Crystal; Space group; System; measured; Method; Remark; Work function [eV]
ZrSnS₄; P2/m; isolated sheet, layer count 2; -; DFT (LDA); -; 6.70
HfZrCN(11-20) slab; R3m; 6.5 Å thin film; -; vdW-DF; -; 3.03
trigonal Te(10-11) slab; P3₂21; 14.8 Å thin film; Te (P3121): work function = 4.95 eV; LAK; -; 4.54
fcc Pd(001) slab; -; 7.8 Å thin film; Pd (Fm-3m): work function = 4.99 eV (Richardson value, thermionic emission); DFT-PBEsol; -; 5.24
HfTiN; Cmmm; (010) surface, 3.7 Å film; -; DFT-PBEsol; -; 3.79
Au₂AgSn(001) slab; Cmcm; 9.9 Å thin film; -; r²SCAN+D3(BJ); -; 4.56
anti-rutile Ti₂N(100) slab; -; 12.3 Å thin film; -; DFT-PBEsol; -; 3.33
TiPdSi2; Pmn21; (100) surface, 5.9 Å film; -; DFT-PBE; -; 4.58
B20 PtAl; P213; (001) surface, 9.8 Å film; -; PW91; -; 4.43
fluorite-type CoSi2; Fm-3m; (111) surface, 9.3 Å film; CoSi2 (Fm-3m): work function = 4.77 eV (photoemission in ultrahigh vacuum); DFT-PBE; -; 5.18
1T-CrTe₂; P-3m1; isolated sheet, 1 layer thick; -; r²SCAN+rVV10; -; 5.55
CuSnO₂; P4mm; isolated sheet, 1 layer thick; -; optB86b-vdW; doubtful; 5.36